Calculated properties

According to PBEsol, sulvanite-type Cu₃TaTe₄ has a cell parameter a of 5.862 angstrom, a mass density of 7.269 g/cm3, a ⟨dNN⟩ of 2.587 angstrom and an average bond length from Te to its 4 closest atoms of 2.596 angstrom. In the lab, it shows a = 5.928 Å (powder, X-ray diffraction).

According to r²SCAN, neutral antisite germanium on the silicon sublattice (site 3 of 4) in Ge₃Si₇ (#5) (germanium-rich, 30 atoms/cell) has a defect formation enthalpy ΔHf of 0.02 eV.

According to r2SCAN+rVV10, a neutral H interstitial in hcp Mg (P63/mmc) (36-atom cell) has a density of states within about 0.4 eV of the Fermi energy of 0.345 states/eV per atom.

At the MACE-MPA-0 (machine-learned potential) level, ZrTi₃Pd₄Sn₄ (#215) shows a vt (polycrystal) of 2.244 km s⁻¹ and a θD from the mean sound velocity of 274.5 K.

At the PBE level, rock-salt NbC(001) surface (#225) (4.5-Å-thick slab) shows a density of states within about 0.2 eV of the Fermi energy of 0.366 states/eV per atom.

At the PBEsol level, tellurium-site chlorine in a sheet of HfSeTe (doped with 25% chlorine) (remark: doubtful) shows a vacuum work function of 4.55 eV.

At the PBEsol level, NiCuAl₂(110) surface (#123) (4.1-Å-thick slab) shows a density of states within about 0.2 eV of the Fermi energy of 0.368 states/eV per atom.

At the PBEsol level, WMoAl₁₀ (#149) shows a cell parameter a of 4.878 angstrom and a lattice constant c of 8.830 angstrom.

At the r²SCAN level, the (001) surface of Co2NiCu2 (Immm) (6.2 Å film) (remark: doubtful: it includes the strain energy of another functional's geometry) shows an E_surf of 2.76 J/m².

According to LDA, a neutral Te vacancy (next to 3 As) in Ge2As2Te5 (P-3m1) (36-atom cell, from the pure elements) (remark: doubtful: it includes the strain energy of another functional's geometry) has a defect formation enthalpy ΔHf of 1.90 eV.

According to PBEsol, gallium-site silicon in wurtzite GaP (-0.75% (0001) epitaxial strain, dopant fraction 1/18) has a calculated max. energy gap near EF of 1.143 eV and a calculated ε(lowest unoccupied) − ε(highest occupied) of 0.000 eV. Experiment gives GaP (P63mc) a band gap of 2.19 eV (nanostructure, film, 10 K, photoluminescence excitation).

At the HSE06 level, antimony-site hafnium (site 1 of 2) in a sheet of Bi₂Sb₂S₃Te₃ (1/4 substitution) shows a calculated max. energy gap near EF of 1.101 eV and a calculated ε(lowest unoccupied) − ε(highest occupied) of 0.000 eV.

At the HSE06@PBE level, a (11-20) film of GaAlP₂ (slab thickness ca. 8 Å, Miller indices {110} in the underlying cubic lattice, Sb substitution at the outermost P positions) shows a calculated minimum direct band gap of 0.965 eV.

According to r2SCAN+rVV10, Ni2Cu3 (C2/m) (remark: doubtful) has a density of states within about 0.2 eV of the Fermi energy of 0.701 states/eV per atom.

At the PBEsol level, diamond-cubic Ge(111) surface (H-terminated 13.1 Å slab) shows an electron affinity of 4.06 eV.

According to HSE06, BAlP₂ (#160) has a calculated minimum direct band gap of 2.334 eV.